PET-MAD-S 1.6 (machine-learned potential) gives Cd$_2$Sn$_2$As$_2$BiSb (C2) a G$_{Hill}$ of 19.39 GPa, a Hill Young's modulus E$_H$ of 50.83 GPa, a frequency of the highest optical mode at Γ in the computed cell of 203.6 cm⁻¹, a CdSnAsSb–CdSnAsBi mixing energy (I212121 endmembers as reference) of 1.477 meV/atom, a Poisson's ratio (Voigt–Reuss–Hill average) of 0.311 and a longitudinal wave speed c$_L$ in a polycrystal of 3.404 km/s.
PET-OMat-S (machine-learned potential) predicts that SrCuSn (P4/nmm) has a G$_{Hill}$ of 19.14 GPa, a Hill Young's modulus E$_H$ of 49.90 GPa, a second-order elastic constant C$_{11}$ of 79.28 GPa, a second-order elastic constant C$_{12}$ of 22.53 GPa, a second-order elastic constant C$_{13}$ of 28.92 GPa and a second-order elastic constant C$_{33}$ of 62.36 GPa.
PET-MAD-S 1.6 (machine-learned potential) gives LaRuAs2 (R-3m) a G$_{Hill}$ of 35.10 GPa, a Hill Young's modulus E$_H$ of 92.96 GPa, a second-order elastic constant C$_{11}$ of 187.3 GPa, a second-order elastic constant C$_{12}$ of 86.48 GPa, a second-order elastic constant C$_{13}$ of 70.67 GPa and a second-order elastic constant C$_{33}$ of 76.06 GPa.
Measurements on GaN (P63mc) find a shear modulus of 123 GPa (isotropic average of measured elastic constants), a Young's modulus of 320 GPa, a Poisson's ratio of 0.183 (298 K) and a longitudinal speed of sound of 7.8 km/s (from the single-crystal elastic constants). DFT-PBEsol predicts that rock-salt gallium(III) nitride has a G$_{Hill}$ of 153.5 GPa, a Hill Young's modulus E$_H$ of 377.2 GPa, an energy relative to wurtzite of 437.2 meV/atom, a Poisson's ratio (Voigt–Reuss–Hill average) of 0.228 and a longitudinal wave speed c$_L$ in a polycrystal of 7.685 km/s.
SevenNet-0 (machine-learned potential) gives PbCrF$_6$ (R-3) (remark: doubtful: it relaxed to a cell whose proportions differ from the given one's by over 8%) a G$_{Hill}$ of 11.37 GPa, a Hill Young's modulus E$_H$ of 22.67 GPa, a second-order elastic constant C$_{11}$ of 21.16 GPa, a second-order elastic constant C$_{12}$ of -8.77 GPa, a second-order elastic constant C$_{13}$ of 6.68 GPa and a second-order elastic constant C$_{33}$ of 27.97 GPa.
Stillinger-Weber (force field) gives CdZn3Te3S (Amm2) a G$_{Hill}$ of 24.84 GPa, a Hill Young's modulus E$_H$ of 65.30 GPa, a frequency of the highest optical mode at Γ in the computed cell of 408.7 cm⁻¹, a CdZn$_3$S$_4$–CdZn$_3$Te$_4$ mixing energy (Amm2 endmembers as reference) of 14.41 meV/atom, a Poisson's ratio (Voigt–Reuss–Hill average) of 0.315 and a longitudinal wave speed c$_L$ in a polycrystal of 4.094 km/s.
PET-OMat-S+D3(BJ) (machine-learned potential) gives NaLiCdSnS$_3$Se (P1) a G$_{Hill}$ of 9.12 GPa, a Hill Young's modulus E$_H$ of 25.29 GPa, a frequency of the highest optical mode at Γ in the computed cell of 371.3 cm⁻¹, a Poisson's ratio (Voigt–Reuss–Hill average) of 0.387, a longitudinal wave speed c$_L$ in a polycrystal of 3.685 km/s and a shear sound speed (polycrystalline) of 1.585 km/s.
PET-OMat-S (machine-learned potential) predicts that Al4PNSb2 (Amm2) has a G$_{Hill}$ of 30.18 GPa, a Hill Young's modulus E$_H$ of 78.69 GPa, a Poisson's ratio (Voigt–Reuss–Hill average) of 0.304, a longitudinal wave speed c$_L$ in a polycrystal of 5.304 km/s, a shear sound speed (polycrystalline) of 2.817 km/s and a Debye characteristic temperature from elastic data of 336.3 K.
PET-OMAD-S (machine-learned potential) gives Cu2CdGeS2Se2 (C2) a G$_{Hill}$ of 24.67 GPa, a Hill Young's modulus E$_H$ of 66.19 GPa, a Poisson's ratio (Voigt–Reuss–Hill average) of 0.342, a longitudinal wave speed c$_L$ in a polycrystal of 4.394 km/s, a shear sound speed (polycrystalline) of 2.156 km/s and a Debye characteristic temperature from elastic data of 261.7 K.
DFT-PBEsol gives Ba$_2$CaV$_2$O$_8$ (R-3m) a G$_{Hill}$ of 30.33 GPa, a Hill Young's modulus E$_H$ of 81.22 GPa, a second-order elastic constant C$_{11}$ of 115.9 GPa, a second-order elastic constant C$_{12}$ of 52.15 GPa and a second-order elastic constant C$_{13}$ of 65.12 GPa.
PET-OMat-S (machine-learned potential) predicts that ScTiNi4Al2 (P4/mmm) has a G$_{Hill}$ of 56.77 GPa, a Hill Young's modulus E$_H$ of 150.9 GPa, a second-order elastic constant C$_{11}$ of 241.7 GPa, a second-order elastic constant C$_{12}$ of 78.73 GPa, a second-order elastic constant C$_{13}$ of 122.5 GPa and a second-order elastic constant C$_{33}$ of 191.6 GPa.
PET-OMat-S (machine-learned potential) predicts that Y$_2$LuAuZn$_2$ (P-3m1) has a G$_{Hill}$ of 34.92 GPa, a Hill Young's modulus E$_H$ of 89.78 GPa, a second-order elastic constant C$_{11}$ of 121.0 GPa, a second-order elastic constant C$_{12}$ of 47.60 GPa, a second-order elastic constant C$_{13}$ of 42.17 GPa and a second-order elastic constant C$_{33}$ of 121.8 GPa.
PET-OMat-S (machine-learned potential) predicts that Co$_2$Al$_3$RuCu$_2$ (I4mm) (remark: doubtful: it relaxed to a cell whose proportions differ from the given one's by over 8%) has a G$_{Hill}$ of 59.27 GPa, a Hill Young's modulus E$_H$ of 157.8 GPa, a frequency of the highest optical mode at Γ in the computed cell of 385.9 cm⁻¹, a CoRu$_2$Cu–CoAl$_2$Cu mixing energy (P4/mmm endmembers as reference) of -8.625 meV/atom, a Poisson's ratio (Voigt–Reuss–Hill average) of 0.331 and a longitudinal wave speed c$_L$ in a polycrystal of 5.756 km/s.
SevenNet-0 (machine-learned potential) gives WCuAl (Fmmm) (remark: doubtful: it relaxed to a cell whose proportions differ from the given one's by over 8%) a G$_{Hill}$ of 37.33 GPa, a Hill Young's modulus E$_H$ of 105.1 GPa, a Poisson's ratio (Voigt–Reuss–Hill average) of 0.408, a longitudinal wave speed c$_L$ in a polycrystal of 4.829 km/s, a shear sound speed (polycrystalline) of 1.903 km/s and a Debye characteristic temperature from elastic data of 261.9 K.
PET-MAD-S 1.6 (machine-learned potential) gives Cu$_2$CdSiSe$_2$Te$_2$ (C2) a G$_{Hill}$ of 22.24 GPa, a Hill Young's modulus E$_H$ of 58.99 GPa, a Poisson's ratio (Voigt–Reuss–Hill average) of 0.326, a longitudinal wave speed c$_L$ in a polycrystal of 3.914 km/s, a shear sound speed (polycrystalline) of 1.988 km/s and a Debye characteristic temperature from elastic data of 226.5 K.
Stillinger-Weber (force field) predicts that Zn$_6$HgSe$_3$Te$_4$ (R3m) has a G$_{Hill}$ of 25.10 GPa, a Hill Young's modulus E$_H$ of 66.80 GPa, a second-order elastic constant C$_{11}$ of 107.8 GPa, a second-order elastic constant C$_{12}$ of 52.53 GPa, a second-order elastic constant C$_{13}$ of 43.85 GPa and a second-order elastic constant C$_{33}$ of 97.09 GPa.
SevenNet-0 (machine-learned potential) gives BaSrSi$_8$O$_{18}$ (P312) a G$_{Hill}$ of 65.72 GPa, a Hill Young's modulus E$_H$ of 168.1 GPa, a frequency of the highest optical mode at Γ in the computed cell of 1130 cm⁻¹, a BaSi$_4$O$_9$–SrSi$_4$O$_9$ mixing energy (P-6c2 endmembers as reference) of 1.510 meV/atom, a Poisson's ratio (Voigt–Reuss–Hill average) of 0.279 and a longitudinal wave speed c$_L$ in a polycrystal of 7.819 km/s.
PET-OMAD-S (machine-learned potential) predicts that GaAl$_3$AsSb$_3$ (Amm2) has a G$_{Hill}$ of 29.69 GPa, a Hill Young's modulus E$_H$ of 74.80 GPa, a Poisson's ratio (Voigt–Reuss–Hill average) of 0.260, a Vickers hardness predicted by an empirical model of 4.483 GPa, a longitudinal wave speed c$_L$ in a polycrystal of 4.527 km/s and a shear sound speed (polycrystalline) of 2.579 km/s.
PET-OMAD-S (machine-learned potential) gives Ca4Zn2SbAsBi2 (Cm) a G$_{Hill}$ of 25.42 GPa, a Hill Young's modulus E$_H$ of 62.98 GPa, a Poisson's ratio (Voigt–Reuss–Hill average) of 0.239, a longitudinal wave speed c$_L$ in a polycrystal of 3.623 km/s, a shear sound speed (polycrystalline) of 2.122 km/s and a Debye characteristic temperature from elastic data of 234.5 K.
SevenNet-l3i5 (machine-learned potential) gives MgCdZn$_2$O$_4$ (R3m) a G$_{Hill}$ of 32.60 GPa, a Hill Young's modulus E$_H$ of 89.42 GPa, a second-order elastic constant C$_{11}$ of 168.6 GPa, a second-order elastic constant C$_{12}$ of 87.02 GPa, a second-order elastic constant C$_{13}$ of 80.81 GPa and a second-order elastic constant C$_{33}$ of 214.2 GPa.
DFT-PBEsol gives Sr$_4$TiSnO$_8$ (C2/m) a G$_{Hill}$ of 66.30 GPa, a Hill Young's modulus E$_H$ of 169.6 GPa, a frequency of the highest optical mode at Γ in the computed cell of 788.4 cm⁻¹, a Poisson's ratio (Voigt–Reuss–Hill average) of 0.279, a longitudinal wave speed c$_L$ in a polycrystal of 6.316 km/s and a shear sound speed (polycrystalline) of 3.497 km/s.
PET-MAD-S 1.6 (machine-learned potential) gives MgSnPAs (I2$_1$2$_1$2$_1$) a G$_{Hill}$ of 23.75 GPa, a Hill Young's modulus E$_H$ of 62.23 GPa, a Poisson's ratio (Voigt–Reuss–Hill average) of 0.310, a longitudinal wave speed c$_L$ in a polycrystal of 4.702 km/s, a shear sound speed (polycrystalline) of 2.466 km/s and a Debye characteristic temperature from elastic data of 275.6 K.
PET-MAD-S 1.6 (machine-learned potential) gives Mg$_2$YAg$_3$ (P4/mmm) a G$_{Hill}$ of 25.57 GPa, a Hill Young's modulus E$_H$ of 67.41 GPa, a second-order elastic constant C$_{11}$ of 72.87 GPa, a second-order elastic constant C$_{12}$ of 55.03 GPa, a second-order elastic constant C$_{13}$ of 52.15 GPa and a second-order elastic constant C$_{33}$ of 95.48 GPa.
DFT-PBEsol predicts that BaB$_2$HfO$_6$ (R-3) has a G$_{Hill}$ of 40.41 GPa, a Hill Young's modulus E$_H$ of 106.6 GPa, a second-order elastic constant C$_{11}$ of 245.0 GPa, a second-order elastic constant C$_{12}$ of 76.32 GPa and a second-order elastic constant C$_{13}$ of 69.61 GPa.